Calculated properties

formula	space group	case	theory	remark	heat of formation [eV/atom]	observed
PbCd3S4	R3m	-	PET-MAD-S 1.6 (machine-learned potential)	-	-0.7	-
Ta2Nb2VMoN6	P-6	-	PBEsol	-	-1.1	-
Cd<sub>3</sub>S<sub>8</sub>Zn<sub>5</sub>	P3m1	-	r2SCAN	-	-0.9	-
Mo2S3Se	P3m1	-	PET-OMat-S (machine-learned potential)	doubtful: it includes the strain energy of another functional's geometry	-0.8	-
F<sub>5</sub>OPb<sub>2</sub>	C2/m	-	SevenNet-l3i5 (machine-learned potential)	-	-1.9	-
YTaO4	P-4m2	-	LDA	doubtful: it includes the strain energy of another functional's geometry	-3.5	YTaO4 (M' monoclinic, P2/c): formation enthalpy = -2067 kJ/mol, or -3.571 eV/atom (powder, 298 K, oxide melt solution calorimetry with literature oxide enthalpies)
GeZrN2	P-6m2	-	r²SCAN+SOC	-	-0.4	-
Al<sub>2</sub>LuO<sub>6</sub>Sc	P2<sub>1</sub>/c	-	PBE	-	-3.0	-
trigonal Ga4Te2SeS	P3m1	-	PBE+D3(BJ)	-	-0.4	-
Sn2Ge3SeTe4	Cm	-	PBEsol	-	-0.2	-
FNNb	Cmmm	-	r2SCAN	doubtful: it includes the strain energy of another functional's geometry	-1.7	-
SeSnTi	P3m1	-	PBE	-	-0.5	-
Cd<sub>3</sub>Se<sub>4</sub>Zn	Cm	-	LDA	-	-0.6	-
Au4InSb	C2	-	PBEsol	-	0.0	-
FeO<sub>2</sub>Sr	P4/mmm	spin-polarized, FM	LDA	-	-2.3	-
Nb<sub>4</sub>Se<sub>3</sub>Te<sub>5</sub>	P3m1	-	PBE	doubtful: it includes the strain energy of another functional's geometry	-0.6	-